r²SCAN run on TaRuGe in #187, Va_Ge⁰, simulation box of 36 atoms finished: density of states within about 0.4 eV of the Fermi energy = 0.551 states/eV per atom
r²SCAN run on GdFeO3-type YTiO3, Mo_Ti, 1 out of 8 finished: lattice parameter along the a axis = 5.732 angstrom, b-axis length = 7.620 angstrom, cell parameter along the c axis = 5.313 angstrom, mean dopant–neighbour distance over the 6 closest atoms = 2.093 angstrom, volumetric strain based on volume per atom = 0.851 %
HSE06 run on Y3ScC2Se2 in P3m1, (11-20) surface, 3.7 Å film finished: mean distance to the closest neighbouring atom = 2.338 angstrom, film thickness t from the outermost nuclear positions = 2.503 angstrom, shortest interatomic contact = 2.091 angstrom
HSE06 run on Co2Al3 in #164 finished: density of states within about 0.4 eV of the Fermi energy = 0.512 states/eV per atom
HSE06 run on CoS2Cl2 in #12, Se_S (3-fold site), 1 out of 12 finished: calculated largest eigenvalue gap in the neighborhood of the Fermi level = 1.407 eV, calculated HOMO-LUMO gap = 1.407 eV
HSE06 run on BaMgAuZn in #160, (11-20) facet, 7.0 Å thick (remark: doubtful: it includes the strain energy of another functional's geometry) finished: surface formation energy = 0.6 J/m^2
HSE06 run on YGe2NbO8 in I-4m2, Bi substituting for Ge (site 1 of 2), 1 in 6 finished: calculated HOMO-LUMO gap = 0.000 eV
LDA run on Hf3Ta2S2Se8 in #8 finished: density of states within about 0.4 eV of the Fermi energy = 0.328 states/eV per atom
WC run on Ga2Te2Se in #9 (remark: doubtful: it includes the strain energy of another functional's geometry) finished: energy relative to the composition-weighted average of Ga2Se3 and Ga2Te3 in their Cc forms = 8.363 meV per atom
HSE06 run on post-perovskite MgGeO3, Be_Mg, 1 out of 6 finished: calculated largest eigenvalue gap in the neighborhood of the Fermi level = 4.696 eV, calculated HOMO-LUMO gap = 4.696 eV [measured: undoped MgGeO3 (Pbca): optical gap = 5.68 eV (polycrystal, 295 K, diffuse reflectance)]
mBEEF run on La2AuCu2 in P4/mbm, neutral Cu interstitial, 30-atom cell, from the pure elements (remark: doubtful: it includes the strain energy of another functional's geometry) finished: defect formation enthalpy ΔHf = 0.5 eV
r²SCAN run on PtSSe in #12, sheet, 2 ML finished: conduction band minimum below the vacuum level = 4.7 eV
PBEsol run on BaSeS in #9 finished: GH = 12.55 GPa, isotropic Young's modulus in the Voigt–Reuss–Hill (VRH) scheme = 33.90 GPa, ω_max(Γ) of the simulation cell = 329.5 1/cm, energy relative to the composition-weighted average of BaS2 and BaSe2 in their C2/c forms = 20.12 meV per atom, Poisson's ratio νH in the Hill approximation = 0.350, longitudinal sound velocity vl (polycrystalline) = 3.456 km/s
LDA run on Zr4Co7Ge3Si3 in #160, Va_Zr⁰ (13-fold site), simulation box of 34 atoms (remark: doubtful: the average over energy may be far from the value at the Fermi level itself, and can even change the other way) finished: density of states within about 0.4 eV of the Fermi energy = 0.571 states/eV per atom
PBEsol run on TaMo2CrN2 in #99, C_N (next to 4 Cr, 1 Mo and 1 Ta), 1 out of 8 finished: energy of substitution = 1.5 eV
HSE06 run on KMgSbBr4Cl2 in #5 finished: mean Cl–neighbor distance (2 nearest neighbors) = 2.601 angstrom, mean Br–neighbor distance (2 nearest neighbors) = 2.747 angstrom
LDA run on Ti3Al in #139, (100) facet, 5.9 Å thick finished: vacuum work function = 4.0 eV
r²SCAN run on FePd6Al in P4/mmm, neutral Al-on-Fe antisite, 32-atom cell, from the pure elements finished: defect formation enthalpy ΔHf = -1.8 eV
PET-OMAD-S (machine-learned potential) run on Ir2Rh3 in #11 finished: bulk modulus = 318 GPa
PBEsol run on Ti5Sn3 in #193, Lu_Sn, 1 out of 12 finished: energy of substitution = 2.6 eV
HSE06 run on ordered Sn0.5Ge0.5Se in #156, Li_Ge (site 2 of 3), 1 out of 9 (remark: doubtful: it includes the strain energy of another functional's geometry) finished: energy of substitution = -1.8 eV
r2SCAN+D3(BJ) run on CDW phase of 1T-TiSe2, sheet, 2 ML finished: vacuum work function = 5.5 eV
N12-SX run on Si in P21/m, (010) surface, 3.8 Å film, hydrogen-capped finished: valence band maximum below the vacuum level = 6.0 eV
SCAN+rVV10 run on ScSbSe in #129, (110) facet, 5.4 Å thick (remark: doubtful: it includes the strain energy of another functional's geometry) finished: surface formation energy = 0.6 J/m^2
PBEsol run on Fe4CoPt3 in #139, (100) facet, 9.4 Å thick finished: total magnetic moment per atom = 1.8 μ_B/atom
r²SCAN run on Ta3Al2C in #213, Mo_Ta, 1 out of 12 finished: lattice parameter along the a axis = 7.041 angstrom, mean dopant–neighbour distance over the 2 closest atoms = 2.184 angstrom, volumetric strain based on volume per atom = -0.745 %
rev-vdW-DF2 run on SrCa3Rh in #166, Zr_Ca, 1 out of 21 finished: density of states within about 0.4 eV of the Fermi energy = 0.741 states/eV per atom
vdW-DF run on RbNa2Au3Bi2 in #166, Sr_Rb, 1 out of 4 (remark: doubtful: it includes the strain energy of another functional's geometry) finished: energy of substitution = -0.3 eV
r²SCAN run on Ag2ClF2 in #70, (001) facet, 9.5 Å thick finished: density of states within about 0.2 eV of the Fermi energy = 0.609 states/eV per atom
LDA run on La2YGaN in P4/mmm, neutral Y interstitial, 30-atom cell finished: density of states within about 0.4 eV of the Fermi energy = 0.518 states/eV per atom
HSE06 run on Co2B in #140, (100) facet, 7.4 Å thick (remark: doubtful: it includes the strain energy of another functional's geometry) finished: surface formation energy = 2.6 J/m^2
PET-OMat-S+D3(BJ) (machine-learned potential) run on LaFI2, Y_La in a sheet, 1 out of 9 finished: energy of substitution = 0.6 eV